1. cadmium silicon phosphide (#122), -0.75% biaxial strain in the (001) plane: OFR2 hole effective mass m_h* harmonically averaged over directions 0.292 m_e, energy relative to the unstrained structure 0.838 meV atom⁻¹, half-trace of the in-plane stress tensor (compression negative) -0.783 GPa; vs experiment: unstrained CdSiP2 (chalcopyrite, I-42d): hole mass = 0.7 m_e
2. AcFeO₆Cl (#149): r²SCAN spin polarization near the Fermi level -98.33 %, highest spin magnetic moment among all atomic sites 1.738 μ_B
3. Ge₆SnTe₈ (#148), +0.75% shear strain between [11-20] and [0001]: HSE06 theoretical energy gap 0.24 eV
4. C₅H₅NTe₃ (#2): LAK effective mass of electrons 1.08 m_e
5. Cs2H4AsPO8 (C2): r²SCAN formation enthalpy -1.75 eV/atom
6. Sc₂Bi₂TeSe (#99), +1% biaxial strain in the (100) plane: PBEsol theoretical energy gap 0.00 eV
7. NiAl₄ (#87), +1.2% biaxial strain in the (001) plane: PBEsol+DMFT largest persistent d-electron local moment in the paramagnet 0.054 μ_B, largest unscreened (instantaneous) d-shell local moment 0.988 μ_B, quasi-particle mass in units of the bare band mass 1.107
8. Ba2CuO3 (Immm), -2.4% biaxial strain in the (001) plane: r²SCAN d_max from Cu to its first coordination shell 2.009 Å, (001) out-of-plane strain 1.980 %
9. BaAg₄Sn (#216): PET-OMat-S (machine-learned potential) shear modulus (VRH average) 15.07 GPa, VRH Young's modulus 41.33 GPa, C11 68.67 GPa, C12 45.74 GPa, C44 18.11 GPa, ν_VRH 0.371
10. lead zirconate (#148), +0.5% uniaxial strain along [0001]: SevenNet-0 (machine-learned potential) atomic volume 18.3 A^3/atom; vs experiment: unstrained PbZrO3 (Pbam): volume = 14.27 Å³/atom (100 K, diffraction)
11. TaRhCoPt (#47): PBEsol (remark: without LO-TO splitting) highest Γ-point phonon frequency 228 cm-1
12. CaLaIr₄As₄ (#123): PBEsol atomic volume 18.8 A^3/atom
13. La₃Ag₂NiGa₂Sn (#46): r²SCAN volumetric mass density 7.533 g/cm^3, average distance from each atom to its closest neighbor 2.865 Å, lattice parameter a 8.421 Å, unit cell dimension b 13.19 Å, c-axis length 7.533 Å
14. paraelectric PbBi₂Ta₂O₉: SCAN formation enthalpy -2.23 eV/atom
15. Cs₂InCl₅ (#123): PBEsol effective mass of electrons 0.62 m_e
16. MoNbV₂C₃ (#160): PBEsol electronic DOS in a window of about ±0.2 eV centered on the Fermi energy 0.579 states/eV per atom
17. PbSnBeSe₃ (#107): r²SCAN formation enthalpy -0.40 eV/atom
18. Li2RaGeSe4 (I-42m), -2.4% uniaxial strain along [100], other dimensions held: SOGGA hole effective mass m_h* harmonically averaged over directions 0.723 m_e, energy relative to the unstrained structure 3.227 meV atom⁻¹, axial stress under uniaxial loading (tensile positive) -1.641 GPa
19. Rb₂PdPtO₄ (#38): r²SCAN formation enthalpy -1.02 eV/atom
20. C16H4F6P2O2 (P-1): HSE06+D3 volumetric mass density 1.831 g/cm^3, average distance from each atom to its closest neighbor 1.304 Å, lattice parameter a 3.821 Å, unit cell dimension b 6.162 Å, c-axis length 15.80 Å, avg. NN distance at the O site (2 neighbors) 1.353 Å
21. titanium dioxide (#194), at 4 GPa: LAK theoretical E_g (direct) 4.062 eV; vs experiment: TiO2 (anatase, I41/amd) at ambient pressure: smallest direct gap = 3.5 eV
22. CoCu₃ (#59): SevenNet-l3i5 (machine-learned potential) (remark: not the ground state; without LO-TO splitting) highest Γ-point phonon frequency 290 cm-1
23. Y4Ir7Pb6 (Im-3m): PET-OMAD-S (machine-learned potential) lowest zone-center optical phonon frequency (negative if imaginary) 21.93 cm-1
24. ScRhPtSn (#119), +3% biaxial strain in the (110) plane: r²SCAN lattice parameter a 4.253 Å, c-axis length 7.824 Å, volumetric mass density 10.85 g/cm^3, average distance from each atom to its closest neighbor 2.889 Å, min. Sc–1NN distance 2.889 Å, d_max from Sc to its first coordination shell 3.075 Å
25. K₂NaTa₃O₉ (#164), -0.8% biaxial strain in the (0001) plane: HSE06 lattice parameter a 5.574 Å, c-axis length 6.925 Å, volumetric mass density 7.023 g/cm^3, average distance from each atom to its closest neighbor 2.141 Å, min. Ta–1NN distance 1.977 Å, d_max from Ta to its first coordination shell 1.982 Å
26. PtPd₃ (#65): MS0 electronic DOS in a window of about ±0.2 eV centered on the Fermi energy 1.747 states/eV per atom, average Fermi velocity 2.968 10⁵ m/s
27. gallium niobate (#1), P1 order with 59% unlike pairs: PBEsol (remark: doubtful: it relaxed to a cell whose proportions differ from the given one's by over 8%) formation enthalpy -2.36 eV/atom
28. β-MoSi2 (P6222), -1% uniaxial strain along [11-20]: PET-MAD-S 1.6 (machine-learned potential) atomic volume 13.2 A^3/atom; vs experiment: unstrained MoSi2 (I4/mmm): volume = 13.42 Å³/atom (diffraction)
29. zinc-blende gallium nitride (#216), -1.6% uniaxial strain along [110]: HSE06@PBE theoretical energy gap 3.00 eV; vs experiment: unstrained GaN (zincblende, F-43m): band gap = 3.28 eV (0 K)
30. C₁₈H₁₄N₂S₄ (#14): r2SCAN+D4 hole effective mass m_h* harmonically averaged over directions 4.683 m_e
31. Au₃Cd (#139): PBEsol atomic volume 17.5 A^3/atom; vs experiment: Au3Cd (P4/mmm): volume = 17.46 Å³/atom (diffraction)
32. ordered Sn₀.₅Si₂.₅N₄ (#216): GLLB-SC effective mass of electrons 0.49 m_e